First-principles data

formula  symmetry  case  method  remark  result  experiment
uranium copper nickel phosphide U2CuNiP4  No. 11  superlattice period 2 + 2  hybrid DFT (HSE06)  -  computed electronic band gap 0.00 eV  -
aluminum vanadium oxide AlVO4  No. 227  -  BLYP  -  conduction-band effective mass 2.68 m0  -
RbCsBr2Cl4  No. 166  superlattice period 1 + 1  SevenNet-l3i5 (machine-learned potential)  -  elastic constant C44 1.63 GPa; ν_H 0.381; longitudinal sound velocity v_l (polycrystalline) 2.025 km s⁻¹; transverse sound velocity v_t of the polycrystalline aggregate 0.887 km s⁻¹; θ_D^el 90.99 K  -
niobium sulfide NbS  No. 187  -  RPA@r2SCAN  -  formation enthalpy -1.12 eV atom⁻¹  -
PbCdAsP  No. 24  superlattice period 1 + 1  DFT (r2SCAN)  -  V/N 28.5 Å³ per atom  -
Cs2Cd2PBi  No. 99  -  revTPSS  -  electronic density of states near the Fermi level (within about 0.4 eV) 0.104 states/eV per atom  -
intermetallic Hf2Cu3  No. 129  -  DFT (r2SCAN)  -  computed electronic band gap 0.00 eV  -
CeAgGe  P63mc  -  DFT (PBEsol)  -  net magnetic moment μ 0.33 Bohr magnetons per atom  -
barium calcium sulfide Ba3Ca3S5  No. 12  superlattice period 2 + 2  PET-OMAD-S (machine-learned potential)  -  bulk modulus B 44 GPa  -
intermetallic Cr3Sn  No. 194  -  AM05  -  electronic density of states near the Fermi level (within about 0.4 eV) 1.197 states/eV per atom  -
intermetallic VPt4  No. 87  -  PET-OMat-S (machine-learned potential)  -  isotropic shear modulus μ (Hill approximation) 82.10 GPa; Young's modulus (Voigt–Reuss–Hill average) 220.5 GPa; elastic constant C11 331.6 GPa; elastic constant C12 161.7 GPa; elastic constant C13 203.3 GPa; elastic constant C33 306.1 GPa  -
CdSiP2  I-42d  -  hybrid DFT (HSE06)  -  V/N 21.2 Å³ per atom  -
intermetallic TiTaCu  No. 129  -  hybrid DFT (HSE06)  -  V/N 15.6 Å³ per atom  -
1T-NbS2  No. 164  -  vdW-DF  -  electronic density of states near the Fermi level (within about 0.4 eV) 0.544 states/eV per atom  -
alpha-GeS  -  -  r2SCAN+rVV10  -  V/N 21.0 Å³ per atom  volume = 20.54 Å³/atom (diffraction)
MoAs2  Cmc21  -  DFT (LDA)  doubtful: it includes the strain energy of another functional's geometry  formation enthalpy -0.27 eV atom⁻¹  -
intermetallic TaVIr2  No. 123  superlattice period 1 + 1  AM05  -  computed electronic band gap 0.00 eV  -
TaTi  P-3m1  4 + 4 superlattice  DFT (r2SCAN)  -  D_calc 10.62 g/cm3; average nearest-neighbor distance 2.886 Å; cell parameter a 2.910 Å; lattice parameter c 19.52 Å; mean interatomic distance between titanium and its 12 nearest neighbouring atoms 2.905 Å; mean interatomic distance between tantalum and its 12 nearest neighbouring atoms 2.968 Å  -
intermetallic ZrTl3Cd3  No. 166  superlattice period 1 + 1  hybrid DFT (HSE06)  -  electronic density of states near the Fermi level (within about 0.4 eV) 0.283 states/eV per atom  -
intermetallic Y4AgAuMg2  No. 123  superlattice period 1 + 1  LAK  doubtful: it includes the strain energy of another functional's geometry  formation enthalpy -0.28 eV atom⁻¹  -
CsCl-type AlPd  -  -  MS2  -  electronic density of states near the Fermi level (within about 0.4 eV) 0.317 states/eV per atom  -
intermetallic TaPd  No. 129  -  DFT (r2SCAN)  -  electronic density of states near the Fermi level (within about 0.4 eV) 0.565 states/eV per atom  -
intermetallic CoZnSn  No. 38  -  rMS-RPBEl  -  electronic density of states near the Fermi level (within about 0.4 eV) 0.602 states/eV per atom  -
silver bismuth antimonide Ag2BiSb  No. 28  superlattice period 2 + 2  DFT (PBEsol)  -  electronic density of states near the Fermi level (within about 0.4 eV) 0.383 states/eV per atom  -
Sr4Hg3Ga  Pmm2  -  hybrid DFT (HSE06)  -  computed electronic band gap 0.00 eV  -
Hf2TaWSi2  P21/m  4 + 4 superlattice  DFT (r2SCAN)  -  mean interatomic distance between tungsten and its 6 nearest neighbouring atoms 2.643 Å; mean interatomic distance between tantalum and its 6 nearest neighbouring atoms 2.658 Å  -
vanadium aluminum indium carbide V4AlInC2  No. 187  superlattice period 1 + 1  DFT (r2SCAN)  -  formation enthalpy -0.53 eV atom⁻¹  -
AlGaSeS  -  nanosheet, bilayer, 0° twist, Se atop Se  rVV10  -  computed electronic band gap 1.57 eV  -
intermetallic Ti2AgAu  No. 10  superlattice period 4 + 4  HISS  -  computed electronic band gap 0.00 eV  -
intermetallic CoInSn  No. 127  superlattice period 1 + 1  hybrid DFT (HSE06)  -  V/N 18.1 Å³ per atom  -
intermetallic TaAg  No. 67  -  vdW-DF2  doubtful: it includes the strain energy of another functional's geometry  formation enthalpy 0.22 eV atom⁻¹  -
rocksalt CaO  No. 225  -  DFT (PBEsol)  -  ν_H 0.219; longitudinal sound velocity v_l (polycrystalline) 8.072 km s⁻¹; transverse sound velocity v_t of the polycrystalline aggregate 4.842 km s⁻¹; θ_D^el 667.9 K  Poisson's ratio = 0.21 (polycrystal, 298 K), longitudinal speed of sound = 8.118 km/s (rock salt, 298 K, Hill average of single-crystal constants, ultrasonic pulse), transverse speed of sound = 4.93 km/s (rock salt, polycrystal), Debye temperature = 670 K (298 K, from elastic constants)